Computed values

* monoclinic Al4TeSe2S [Cm]: PET-OMat-S (machine-learned potential) E_form -0.41 eV atom⁻¹
* monoclinic PdNi3Si4 [Pm], +2% biaxial strain in the (100) plane: r2SCAN N(E) within ~0.2 eV of E_F 0.314 states/eV per atom
* TiAl3 [I4/mmm], on the lattice of VAl3: PBEsol N(E) within ~0.2 eV of E_F 0.426 states/eV per atom, average band velocity magnitude at E_F 4.583 10⁵ m/s
* BiSbTe3, freestanding sheet: PBE IP 5.12 eV
* Y6ScAlN8 [C2/m], +1% biaxial strain in the (001) plane, other dimensions held: PBEsol average nearest-neighbour interatomic distance 2.356 Å, smallest first-neighbour distance of nitrogen 2.254 Å, maximum distance from N to its first-shell neighbors 2.429 Å
* monoclinic Si2GeN4 [P21/m], +3.6% shear strain between [100] and [010]: HSE06@PBE calculated min. direct gap 5.118 eV
* IrPtCoAl3 [P4mm]: PBEsol mass density 11.14 g/cc, average nearest-neighbour interatomic distance 2.543 Å, length of lattice vector a 2.866 Å, lattice constant c 9.565 Å, average nearest-neighbor distance at the 8-coordinate Co site 2.476 Å
* cubic BaSnO3 [Pm-3m], at 8 GPa: r²SCAN0 calculated min. direct gap 4.871 eV [experiment: BaSnO3 (cubic perovskite, Pm-3m) at ambient pressure: smallest direct gap 3.57 eV (single crystal, 300 K, STEM-EELS)]